When Al0.2Ga0.8As (alloy, F-43m) is measured, the band gap is 1.7 eV (film, host layers of quantum well solar cell). When tetragonal Ga₄AlAs₅ (#82) (-1.6% biaxial strain in the (001) plane) is calculated with hybrid DFT (HSE06), the theoretical lowest direct band-gap energy E_dir is 1.667 eV.

When rhombohedral Ga₂AlB₃N₆ (#146) (at 1.5 GPa) is calculated with DFT-LDA, the theoretical lowest direct band-gap energy E_dir is 1.858 eV.

We ran DFT (PBE) on monoclinic SnGeO₄ (#14) (-1.5% biaxial strain in the (100) plane) and found that its theoretical lowest direct band-gap energy E_dir is 0.856 eV.

Experimentally, GaTe0.5Se0.5 (alloy, monoclinic, C2/m) has a band gap of 1.8 eV (nanostructure, photoluminescence). When hexagonal Ga₂TeSe (#187) (-1% uniaxial strain along [1-100]) is calculated with HSE06@PBE, the theoretical lowest direct band-gap energy E_dir is 0.773 eV.

When rhombohedral InAl₂GaO₆ (#146) (+3% biaxial strain in the (0001) plane, other dimensions held) is calculated with hybrid DFT (HSE06), the theoretical lowest direct band-gap energy E_dir is 4.056 eV.

When MgZnO2 (alloy, P63mc) is measured, the band gap is 4.5 eV (film). We ran hybrid DFT (HSE06) on rhombohedral MgZnO₂ (#166) and found that its theoretical lowest direct band-gap energy E_dir is 4.497 eV.

When monoclinic WMoS₃Se (#8) (+2.25% shear strain between [001] and [010]) is calculated with PBE0@PBE, the theoretical lowest direct band-gap energy E_dir is 2.856 eV.

As measured, Cd0.2Zn0.8Se (alloy, zincblende, F-43m) has a band gap of 2.37 eV (film, 300 K, spectroscopic ellipsometry). We ran PBE+D3(BJ) on tetragonal CdZn₄Se₅ (#119) and found that its theoretical lowest direct band-gap energy E_dir is 0.938 eV.